crystal	symmetry	case	theory	mean atomic volume [A^3/atom]	observed
K₂CuF₄	P2₁/c	-	PBE	17	K2CuF4 (I4/mmm): volume 15.64 Å³/atom (diffraction)
purple plague (AuAl₂)	-	-	PBE	19	volume 18.00 Å³/atom (diffraction)
cubic SrF₂	Fm3̄m	+0.8% biaxial strain in the (110) plane	PBEsol	16	unstrained SrF2 (Fm-3m): volume 15.54 Å³/atom (diffraction)
Au₂O₃	Fdd2	-	PBE	14	volume 12.95 Å³/atom (diffraction)
Cu₃Al₅	Pmm2	-	EAM (force field)	13	-
ZnTe	-	-	PBEsol+D3(BJ)	27	volume 28.22 Å³/atom (diffraction)
Li₂CoMn₃O₈	R3m	-1% biaxial strain in the (0001) plane	SevenNet-0 (machine-learned potential)	10	-
KInCr2F10	Pmma	-	PBE+U	14	-
pyrite-type SnO2	Pa-3	at 4 GPa	rigid-ion Morse (force field)	11	SnO2 (P42/mnm) at ambient pressure: volume 11.91 Å³/atom (diffraction)
beta′-AuZn	-	-	PET-OMat-S (machine-learned potential)	16	volume 15.58 Å³/atom (diffraction)
4H-CdBr₂	-	-	PET-MAD-S 1.6+D3(BJ) (machine-learned potential)	29	-
orthorhombic CrVO₄	-	-	SevenNet-0 (machine-learned potential)	12	volume 11.38 Å³/atom (diffraction)
Pb3BPO3	P63/mmc	-	PBE	19	-
tetragonal WSi₂	-	-1.2% biaxial strain in the (001) plane	PBE	13	unstrained WSi2 (I4/mmm): volume 13.48 Å³/atom (diffraction)
SnP₃	R3̄m	-	r2SCAN	21	volume 20.65 Å³/atom (diffraction)
Mn₅GeSi₂	Amm2	-	PBE	13	-